First-principles data

r2SCAN+rVV10 predicts that wurtzite AlN with Y on 33.3% of the cation sites ((0001) film at +1% biaxial strain, one quasi-random Al32Y16N48 cell) (remark: not checked against measurements) has a cell length a of 3.379 Å and a lattice constant c of 5.114 Å.
r2SCAN predicts that B1-phase AlN with Mg occupying 12.5% and Sn occupying 12.5% of cation sites (no applied stress, one SQS realization with cell contents Al36Mg6Sn6N48) (remark: not checked against measurements) has a cell length a of 4.156 Å.
r2SCAN+rVV10 predicts that an anatase cell of 8 TiO2 units with 1 Sc and 1 Sb occupying Ti positions (lowest in energy of the configurations sampled, Cm structure relaxed to zero stress, undistorted anatase axes a ≤ b) (remark: not checked against measurements) has an a-axis length of 3.812 Å, a b-axis lattice constant of 3.815 Å, a lattice parameter c of 9.723 Å, a cell volume per formula unit of 35.35 Å3 and a max. cell-angle deviation from 90° of 0.1 degrees.
LDA gives polar o-ZrO2 (Pca21) with 12.5% Y on the cation sublattice, 3.12% compensating vacancies on the O sublattice and sequential dopant filling of neighboring cation planes normal to the a axis (Zr28Y4O62 supercell, cell shape and volume relaxed to zero stress) (remark: the polar phase is strongly distorted) a cell length a of 5.190 Å, a b lattice parameter of 5.068 Å and a lattice constant c of 5.068 Å.
r2SCAN gives BaAg5 [P6/mmm] a cell length a of 5.8593 Å and a lattice parameter c of 4.5797 Å. In experiments on it, a = 5.72, c = 4.645 Å (diffraction).
r2SCAN predicts that Zn0.67Mg0.33O in the wurtzite structure with 6.25% of its O atoms removed without charge compensation (no applied stress, one SQS realization with cell contents Zn32Mg16O45) (remark: not checked against measurements) has a cell length a of 3.217 Å and a lattice constant c of 5.111 Å.
PBEsol predicts that w-Al0.75Sc0.25N:Ga with Ga at 25% of cation sites (no applied stress, one SQS realization with cell contents Al24Sc12Ga12N48) has a cell length a of 3.236 Å and a lattice constant c of 5.076 Å.
LDA gives CaZrO3 perovskite (coherently strained (110) film, biaxial ε_∥ = 0%, P-1 symmetry, referred to pseudocubic axes with b ≥ a) (remark: not checked against measurements) an a-axis length of 3.948 Å, a b-axis lattice constant of 3.961 Å, a lattice parameter c of 3.954 Å, a cell volume per formula unit of 61.81 Å3, a mean octahedron–anion–octahedron bond angle of 144.1 degrees and a max. cell-angle deviation from 90° of 1.0 degrees.
HSE06 gives vacancy-compensated Ca-doped wurtzite AlN (Ca on 18.8% of cation sites, vacancies on 6.25% of N sites) (no applied stress, one SQS realization with cell contents Al39Ca9N45) (remark: not checked against measurements) a cell length a of 3.239 Å and a lattice constant c of 4.988 Å.
PBEsol gives rutile TiO2 with 2 Al for Ti and 1 O vacancy in 8 formula units (lowest arrangement found, (100) film at -1% biaxial strain, space group P1, the ideal rutile cell's axes) (remark: not checked against measurements) an a-axis length of 4.603 Å, a b-axis lattice constant of 4.503 Å, a lattice parameter c of 2.919 Å, a cell volume per formula unit of 30.23 Å3 and a max. cell-angle deviation from 90° of 1.8 degrees.
r2SCAN predicts that BaGa2H2 [P-3m1] has a cell length a of 4.516 Å and a lattice parameter c of 4.959 Å. In experiments on it, a = 4.529, c = 4.899 Å.
r2SCAN+rVV10 gives Hf0.5Zr0.5O2:Sr (Pca2₁, 3.12% cation-site substitution, 1.56% of O sites vacant for charge balance) ((001) thin film under +2% biaxial strain, one quasirandom Zr16Hf15SrO63 supercell) (remark: not checked against measurements) a cell length a of 5.367 Å, a b lattice parameter of 5.147 Å and a lattice constant c of 5.029 Å.